Compound & Symmetry & Case & Theory & Remark & Result & experimental value \\
\hline
orthorhombic In$_2$SrO$_4$ & Ama2 & (001)-plane biaxial strain: -0.75% & mBJ & - & calculated minimum direct energy gap 3.248 eV & unstrained In2SrO4 (tunnel structure, Pnma): band gap = 3.6 eV \\
monoclinic HgSrBa$_2$O$_4$ & P2/m & - & SCAN+rVV10 & doubtful & hole effective mass m$_h$* harmonically averaged over directions 0.957 m₀ & - \\
tetragonal CuAg$_4$CoW$_2$ & P4/mmm & - & SevenNet-0 (machine-learned potential) & - & cell volume per atom 15.6 Å³ per atom & - \\
cubic ZnPtRuTi & F-43m & - & AM05 & - & calculated E$_{gap}$ 0.00 eV & - \\
hexagonal ZrTe & P6$_3$mc & - & HSE06 hybrid DFT & - & energy relative to the P-6m2 phase 619.7 meV per atom & - \\
trigonal ZnCd$_2$S$_3$ & P3m1 & - & HSE06 hybrid DFT & - & calculated E$_{gap}$ 2.33 eV & - \\
La2NiAlO6 & R-3 & - & PBEsol+SOC & - & net magnetization 0.10 μB per atom & - \\
monoclinic Al$_2$Zn$_2$Ti$_2$Hf & C2/m & +2.25% (001) biaxial strain, out-of-plane dimension fixed & r2SCAN meta-GGA & - & ⟨d$_{NN}$⟩ 2.681 Å; distance from titanium to the closest atom in its first coordination shell 2.821 Å; distance from titanium to the furthest atom in its first coordination sphere 2.986 Å & - \\
face-centered tetragonal In & - & uniaxial strain ε = +1% along [001] & r2SCAN meta-GGA & - & cell volume per atom 26.4 Å³ per atom & unstrained In (I4/mmm): volume = 26.02 Å³/atom (diffraction) \\
trigonal ordered Mo$_{0.25}$W$_{0.75}$S$_{1.75}$Te$_{0.25}$ & P3m1 & - & SCAN+rVV10 & - & formation energy per atom -0.79 eV atom⁻¹ & - \\
Cu3AlTe4 & I-42m & - & PET-OMAD-S (machine-learned potential) & - & K$_0$ 58 GPa & - \\
hexagonal PuKCO$_5$ & P6$_3$/mmc & - & MACE-MPA-0 (machine-learned potential) & - & formation energy per atom -2.45 eV atom⁻¹ & - \\